Computed values

Compound & Symmetry & System & experimental value & Functional & V/N [A^3/atom] \\
\hline
Ag$_{2}$ZnGeSe$_{4}$ & Pmn2$_{1}$, #31 & - & - & DFT-HSE06 & 25.1 \\
Ag$_{2}$HgSnS$_{2}$Se$_{2}$ & Cm, #8 & - & - & DFT-PBEsol & 25.6 \\
V$_{7}$Ru & Im$\bar{3}$m, #229 & - & - & DFT-HSE06 & 12.9 \\
CaMgTi$_{4}$O$_{10}$ & Amm2, #38 & uniaxial strain ∥ [001]: -1% & - & r2SCAN+D3(BJ) & 13.6 \\
CoNiFe$_{6}$ & Cmmm, #65 & - & - & DFT-r2SCAN & 11.5 \\
La$_{2}$Sb & I4/mmm, #139 & - & volume 32.32 Å³/atom (diffraction) & DFT-PBEsol & 31.4 \\
ordered Sn$_{0.375}$Ge$_{0.625}$ & P$\bar{4}$3m, #215 & - & - & SCAN & 27.1 \\
MgPd2Zn & P4/mmm & P4/mmm order with 33% unlike pairs & - & r2SCAN+SOC & 14.7 \\